Simulation summary

Sc6IrAg5 [Cmmm, #65] by HISS → density of states within about 0.4 eV of the Fermi energy 0.507 states/eV per atom
YbCr4Al8 [I4/mmm] by vdW-DF2 → density of states within about 0.4 eV of the Fermi energy 0.778 states/eV per atom
Cu3PSe4 [P-43m, #215] by rVV10 → density of states within about 0.4 eV of the Fermi energy 0.390 states/eV per atom
YbPdCu4 [F-43m], Pt substituting for Cu, 1 in 16 by r2SCAN+rVV10 → density of states within about 0.4 eV of the Fermi energy 2.349 states/eV per atom
In3As2Sb [P-3m1], neutral Sb interstitial, 24-atom cell by mBEEF → density of states within about 0.4 eV of the Fermi energy 0.318 states/eV per atom
MgNi [P63/mmc, #194], neutral C interstitial (C_{i}), periodic cell with 36 atoms by HSE06 → density of states within about 0.4 eV of the Fermi energy 0.394 states/eV per atom
Mg5Ga4Al4 [P-1, #2] by r2SCAN+rVV10 → density of states within about 0.4 eV of the Fermi energy 0.348 states/eV per atom
Hf4CuZn [P4/mcc, #124], neutral Zn on the Hf site (Zn_{Hf}), periodic cell with 24 atoms by r2SCAN → density of states within about 0.4 eV of the Fermi energy 0.926 states/eV per atom
CeRuSiH [P4/nmm] by r2SCAN → density of states within about 0.4 eV of the Fermi energy 0.864 states/eV per atom, near-EF spin polarization 54.07 %, highest spin moment of any atom 0.713 Bohr magnetons [measured: ordered moment = 1.68 μB (for Ce, 1.5 K, neutron powder diffraction)]
Ti2W10AlCu3 [Fmm2] by PBEsol → density of states within about 0.4 eV of the Fermi energy 0.955 states/eV per atom, shear modulus (VRH average) 98.87 GPa, Young's modulus E in the Hill approximation 261.9 GPa, highest zone-center phonon frequency of the computed cell 362.4 cm^-1, alloy formation enthalpy from the P-4m2 parent compounds TiW5Al2 and TiW5Cu2 12.24 meV/atom, Poisson's ratio (Voigt–Reuss–Hill average) 0.325
VTaCSe2, nanosheet by HISS → density of states within about 0.4 eV of the Fermi energy 0.204 states/eV per atom
Y8Ge5Sn [I-4] by vdW-DF2 → density of states within about 0.4 eV of the Fermi energy 0.484 states/eV per atom